YTi2O5 (space group Pmn21)
functional: r2SCAN+U
volume per atom: 13 Å^3/atom

ordered ScSe0.25S0.75 (space group Cmmm, No. 65)
functional: DFT (r2SCAN)
r2SCAN square-wire resistivity ρ (w = 8 nm, T = 300 K, any SOC correction included): 46.4 μΩ cm
τ_Drude (300 K, r2SCAN, SOC-corrected where applicable): 7.0 fs
r2SCAN Ziman electron-phonon resistivity at 77 K, SOC-corrected where applicable: 6.26 μΩ cm
unscreened plasma frequency ω_p from the r²SCAN functional: 4.03 eV
phonon-limited TCR at 300 K (r2SCAN, including any SOC correction): 0.367 % per K
resistivity anisotropy ρ_max/ρ_min (r2SCAN, with any spin-orbit correction): 1.78

alpha-Ge3N4, temperature: 300
functional: DFT (r2SCAN)
r2SCAN Boltzmann-transport lattice thermal conductivity κ_l along the best-conducting direction at 300 K: 59.21 W/m·K
isotopically pure average lattice thermal conductivity at 300 K (r2SCAN, BTE): 49.82 W/m·K
proportion of heat-carrying phonon scattering due to four-phonon interactions in an r2SCAN BTE calculation at 300 K: 2.5 %
cutoff MFP giving half of the total lattice thermal conductivity at 300 K by the BTE with the r2SCAN meta-GGA: 349.7 nm
κ_ph,a (300 K, r2SCAN BTE): 39.06 W/m·K
lattice contribution to the thermal conductivity along b at 300 K (Boltzmann transport, r2SCAN meta-GGA): 39.06 W/m·K

Be12BC5 (space group P-3m1, No. 164), spin-orbit: if heavy
functional: phonons alone in r2SCAN, at 300 K
phonon contribution to the electrical resistivity at 300 K: 23.50 μΩ cm
r2SCAN electron mean free path at 300 K, including any spin-orbit correction: 21.0 nm

La6Co2Ga (space group Immm, No. 71)
functional: DFT (r2SCAN)
remark: the magnetic order is undecided
largest local moment: 0.86 μ_B
μ_0M_s: 0.00 T
unsigned degree of spin polarisation at E_F: 0.00 %
energetic preference for ferromagnetism over the lowest-lying alternative ordering: -3 meV per magnetic atom

NiSn(BO3)2 (space group R-3, No. 148), (01-12) facet
functional: r2SCAN+U
surface energy γ: 1.2 J/m2

BaW6Te6 (space group P-6, No. 174)
functional: r2SCAN+rVV10
net magnetic moment μ: 0.0 μB per atom

HgZn2S3 (space group Fdd2, No. 43)
functional: AMSET without the carriers' screening of phonons (r2SCAN's bands fitted to HSE06's, with spin-orbit coupling)
fraction of electron scattering due to polar phonons in the pure crystal at 600 K: 97 %
n-type power factor anisotropy at 600 K (AMSET, best-axis peak over worst-axis value at the same doping): 1.1
n-type PF_max at 600 K (AMSET, best axis): 3.3 μW/(cm K²)
σ (AMSET, n_e = 10¹⁹ cm⁻³, T = 600 K): 92 S/cm
μ_e (n = 10¹⁹ cm⁻³, 600 K, AMSET): 58 cm2/V·s

HgZn3Sb8 (space group P21)
functional: hybrid DFT (HSE06)
calculated electronic band gap: 1.0 eV

Cs2LiTaO4 (space group Cmc2_1, No. 36)
functional: hybrid DFT (HSE06)
calculated min. direct gap: 5.69 eV

LiFe2Rh3O8 (space group P4332), temperature: 300, grain: 50
functional: Boltzmann equation in r2SCAN+U
remark: without scattering by spins
κ_l,avg (300 K, phonon BTE, r2SCAN+U): 23.87 W/m·K
smallest principal value of the lattice thermal conductivity tensor at 300 K from the Boltzmann transport equation with r²SCAN+U: 23.87 W/m·K
ratio of maximum to minimum directional lattice thermal conductivity at 300 K from the Boltzmann transport equation with r2SCAN+U: 1.00
average lattice thermal conductivity at 300 K for a grain size of 50 nm (r2SCAN+U): 5.6 W/m·K

CaPd3O4 (space group Pm-3n, No. 223), (211) facet
functional: DFT (r2SCAN)
electron work function: 4.9 eV

Na3CaFe2(PO4)3 (space group R-3c, No. 167)
functional: r2SCAN+U
lowest optical phonon frequency: 80 cm⁻¹

ordered CdTe0.875Se0.125 (space group F-43m, No. 216)
functional: r2SCAN+rVV10
mass per unit volume: 5.74 g/cm^3
energy above the lowest-energy combination of other phases: 7 meV/atom
cohesion energy: 2.45 eV per atom

CsRb5BaSi8O20 (space group Pc, No. 7)
functional: DFT (r2SCAN)
heat of formation: -2.8 eV per atom

Ca12Al8Sb15As (space group Pm, No. 6)
functional: DFT (r2SCAN)
mass per unit volume: 4.12 g/cm^3
energy above the lowest-energy combination of other phases: 21 meV/atom
cohesion energy: 3.49 eV per atom

CaAgNiReO6 (space group P2_1, No. 4)
functional: r2SCAN+U
net magnetic moment μ: 0.0 μB per atom

LaNiH4 (space group Cmcm, No. 63), (010) facet, ISPIN = 1
functional: DFT (r2SCAN)
surface energy γ: 0.7 J/m2

LuScVMoC4 (space group P-6m2, No. 187)
functional: DFT-PBEsol
net magnetic moment μ: 0.0 μB per atom

MgTaN2 (space group I4_1/amd, No. 141)
functional: hybrid DFT (HSE06)
calculated electronic band gap: 0.0 eV

NaVSi2O6 (space group C2/c), temperature: 300, grain: 50
functional: Boltzmann equation in PET-OMat, on a structure that the potential relaxed and DFT didn't
average lattice thermal conductivity at 300 K from the Boltzmann transport equation with a machine-learned potential: 6.63 W/m·K
phonon thermal conductivity in the direction of highest conductivity at 300 K from Boltzmann transport calculations with an ML potential: 8.80 W/m·K
smallest eigenvalue of κ_lat (ML potential, phonon BTE, T = 300 K): 5.13 W/m·K
ratio of κ_L along the most conductive direction to that along the least conductive at 300 K (Boltzmann transport, ML interatomic potential): 1.71
average lattice thermal conductivity without isotope scattering at 300 K from the Boltzmann transport equation with a machine-learned interatomic potential: 6.64 W/m·K
mean relative phonon linewidth at 300 K (BTE, machine-learning potential): 1.62 %

MgGa2O4 (space group Pnma, No. 62)
functional: DFT (r2SCAN)
modulus of rigidity: 92 GPa
Young's modulus: 238 GPa

Zn5(NO3)2(OH)8·2H2O (space group C2/m, No. 12)
functional: r2SCAN+rVV10
heat of formation: -1.1 eV per atom

beta-TiCl3 (space group P63/mcm)
functional: r2SCAN+U+rVV10
volume per atom: 24 Å^3/atom
observed: volume 24.77 Å³/atom (diffraction)